Calculated properties

Formula, Symmetry, Case, experiment, Functional, Remark, Result
CuScS2, P3m1, [0001] axis strained uniaxially by -0.8%, unstrained CuScS2 (P3m1): volume 18.40 Å³/atom (diffraction), DFT (PBEsol), -, average volume per atom 17 A^3/atom
Na2O, Fm-3m, at 5 GPa, -, mBJ, doubtful, hole eff. mass (directional harmonic avg.) 8.751 m_0
ZnCaO2, I41/amd, -, -, DFT (PBEsol), doubtful, hole eff. mass (directional harmonic avg.) 1.155 m_0
NaCl-type SnAs, -, -, -, DFT (r2SCAN), -, "average DOS within approximately ±0.2 eV of the Fermi level 0.304 states/eV per atom; mean carrier speed at the Fermi energy 15.26 10⁵ m/s; directionally averaged bare plasma frequency 8.807 eV; product of resistivity and electron mean free path, averaged over directions 9.620 10⁻¹⁶ Ω m²"
D022 TaAl3, I4/mmm, -, -, DFT (r2SCAN), doubtful, free-carrier plasma energy in the c direction 1.991 eV
TaHfN2, P-6m2, keeping the HfMoN2 lattice, -, DFT (r2SCAN), without LO-TO splitting, highest phonon wavenumber at q = 0 (without LO–TO splitting) 669 cm⁻¹
Al2TaTi, P4/mmm, -, -, DFT (r2SCAN), -, lowest zone-centre optic mode frequency (negative when imaginary) 137.4 cm⁻¹; phonon-limited basal-plane resistivity at 300 K 13.73 μΩ cm; phonon contribution to the c-axis resistivity at 300 K 15.97 μΩ cm; λ 0.352; average distance an electron travels between collisions at 300 K 8.092 nm
BN, P-6m2, -, BN (F-43m): volume 5.91 Å³/atom (diffraction), r²SCAN+D3(BJ), -, average volume per atom 6 A^3/atom